Computed values

PBE+D3(BJ) gives GeSi3C3Sn (P3m1) (+1% uniaxial strain along [1-100]) a DOS within ~0.2 eV of E_F of 0.143 states/eV per atom, a strain energy of 0.605 meV per atom and a tension-positive uniaxial stress of 1.574 GPa.
PET-OMat-S (machine-learned potential) predicts that Co4NiSi10 (C2/m) has a Voigt–Reuss–Hill shear modulus of 63.49 GPa, a modulus of elasticity (Hill average) of 168.8 GPa, an isotropic Poisson ratio (VRH) of 0.329, an isotropic aggregate V_P of 7.087 km/s, a v_t (polycrystal) of 3.578 km/s and an elastic-constant Debye temperature T_D of 510.0 K.
GGA-PBE predicts that a sheet of WMoS4 (+0.5% biaxial strain in its plane) has a mean nearest-neighbour distance of 2.417 Å, a thickness d from the bottommost to the topmost atom of 3.125 Å, a minimum distance from S to its nearest neighbors of 2.414 Å and a largest S–ligand distance in the first coordination shell of 2.426 Å.
PBE+U predicts that LiPdFeF6 (P-31c) has a unit cell dimension a of 5.176 Å and a length of lattice vector c of 9.389 Å.
revPBE+U gives strontium ruthenium iron oxide (Sr2RuFeO6) (No. 123) ([110] axis strained uniaxially by +0.75%) (remark: doubtful: the cell isn't fully relaxed) a net spin moment of 0.48 μB/atom.
r²SCAN predicts that BaFe2P2O8 (No. 2) has a largest local magnetic moment (spin contribution) of 3.620 Bohr magnetons. In the lab, BaFe2P2O8 (R-3) shows an ordered moment of 5 μB (for Fe, powder neutron diffraction).
HSE predicts that cubic strontium titanate (+3% uniaxial deformation along [001], cell otherwise fixed) has a calculated E_g^dir of 3.550 eV. When unstrained SrTiO3 (cubic perovskite, Pm-3m) is measured, the smallest direct gap is 3.75 eV.
GGA-PBEsol gives HfZr2NbN4 (R3m) (+0.75% uniaxial strain along [0001]) an average lateral strain of -0.236 %.
MACE-MPA-0 (machine-learned potential) predicts that orthorhombic tridymite (silica) (No. 20) (+0.75% (001) biaxial strain) has a strain energy of 0.353 meV per atom and an average of the two in-plane principal stresses (tension taken as positive) of 0.464 GPa.
GGA-PBEsol predicts that vanadium selenide (V2Se5) (No. 59) has a DOS within ~0.4 eV of E_F of 0.708 states/eV per atom, a degree of spin polarisation around E_F of 6.90 %, a largest local magnetic moment (spin contribution) of 0.640 Bohr magnetons and an energy per atom referenced to the I4/mmm structure of -123.5 meV per atom.
GW (G0W0 from PBE) gives zinc oxide (No. 194) a calculated bandgap of 1.91 eV. When ZnO (hexagonal) is measured, the band gap is 3.44 eV (direct, at low temperature).
GGA-PBEsol gives ScAu2 intermetallic (No. 139) an average volume per atom of 17.8 Å³/atom.
GGA-PBEsol predicts that niobium phosphide (No. 109) (-3% uniaxial deformation along [110], cell otherwise fixed) has a calculated bandgap of 0.00 eV. Measurements on unstrained NbP (I41md) find a band gap of 0 eV (a metal, no gap).
rVV10 gives GeBiSb3Se7 (No. 156) a density ρ of 5.972 g/cm³, a mean nearest-neighbour distance of 2.884 Å, a unit cell dimension a of 4.137 Å, a length of lattice vector c of 22.50 Å and a mean radius of the first coordination shell around the selenium site of 2.953 Å.
GGA-PBEsol gives Ba2RuSnO6 (P4/mmm) (-0.5% biaxial strain in the (001) plane) a DOS within ~0.2 eV of E_F of 0.419 states/eV per atom, a strain energy of 0.742 meV per atom and an average of the two in-plane principal stresses (tension taken as positive) of -1.865 GPa.
SCAN predicts that scandium gallium nitride (ScGaN2) (No. 156) (constrained to the InGaN2 lattice) has a calculated E_g^dir of 2.468 eV.
PET-OMat-S (machine-learned potential) predicts that GeSc2Se2Te2 (P1) has an E_form of -0.95 eV per atom.
PET-OMAD-S (machine-learned potential) gives fluorite MgF2 (Fm-3m) (remark: without LO-TO splitting) a maximum zone-center phonon frequency (no LO-TO splitting) of 394 cm^-1. Experimentally, MgF2 (P42/mnm) has a highest zone-centre phonon of 515 cm⁻¹ (polarized Raman scattering at room temperature).
MACE-MPA-0 (machine-learned potential) predicts that CuPdCo4Pt2 intermetallic (No. 10) has a lowest zone-center optical phonon frequency (negative if imaginary) of 47.10 cm^-1.
r²SCAN gives tin germanide (SnGe) (No. 119) a DOS within ~0.2 eV of E_F of 0.406 states/eV per atom and a ⟨v_F⟩ of 12.99 10⁵ m/s.
PBE+D3(BJ) predicts that InGaNSb (No. 160) (remark: doubtful) has a ⟨v_F⟩ of 3.978 10⁵ m/s.
PBE+D3(BJ) gives Ge5SiN8 (No. 216) ([111] axis strained uniaxially by +3%) an average electron effective mass of 0.39 m0.
r2SCAN+D3(BJ) predicts that LiOH (P4/nmm) (-2% biaxial strain in the (001) plane) has a unit cell dimension a of 3.406 Å, a length of lattice vector c of 4.158 Å, a density ρ of 1.649 g/cm³, a mean nearest-neighbour distance of 1.280 Å, a minimum distance from Li to its nearest neighbors of 1.916 Å and a largest Li–ligand distance in the first coordination shell of 1.916 Å. As measured, unstrained LiOH (tetragonal, P4/nmm) has a = 3.549, c = 4.334 Å (single crystal, single-crystal neutron diffraction) and a density of 1.45 g/cm³.
GGA-PBE gives potassium gold scandium chloride (K2AuScCl6) (No. 225) a reciprocal of the direction-averaged inverse hole effective mass of 0.835 m0.